DFT results

compound  symmetry  method  remark  net magnetic moment [μB/atom]  measured
Ba3 Cr1 K1 O12 Ru2 Ti1  #67  r2SCAN  the magnetic order is undecided  0.15  -
P5 Sc1 Ti4  #63  r2SCAN+rVV10  -  0.00  -
nickel(III) oxide  #12  r2SCAN+U  the magnetic order is undecided  0.00  -
N2 O1 Sr2  #141  r2SCAN  -  0.00  -
Co1 Ga1 Mn2  #44  r2SCAN  -  0.00  Co1 Ga1 Mn2 (F-43m): saturation moment per atom 0.505 μB (polycrystal, SQUID magnetometry at 5 K in 5 T)
Sc2Ge2Te5  C2/m  r2SCAN+rVV10  -  0.00  -
Ga1 O3 Ru1  #164  r2SCAN  -  0.00  -
Au1 Cu1 Ge1 Se3  #129  r2SCAN+rVV10  -  0.00  -
Ni4 P3 Ti2  #62  r2SCAN+rVV10  -  0.00  -
O3 Se2 Te2  #2  r2SCAN+rVV10  -  0.00  -
Ga2TaO5  Pca21  r2SCAN  -  0.00  -
Ge1 Mn2 Si1 Y1  #107  r2SCAN  -  0.00  -
B1 Ru2 V1  #225  r2SCAN  -  0.00  -
Mn2 O6 Tc1  #162  r2SCAN  -  0.00  -
PdSiS3  Cmmm  rev-vdW-DF2  -  0.00  -
Bi6 Fe4 O15  #1  r2SCAN+U  -  0.00  -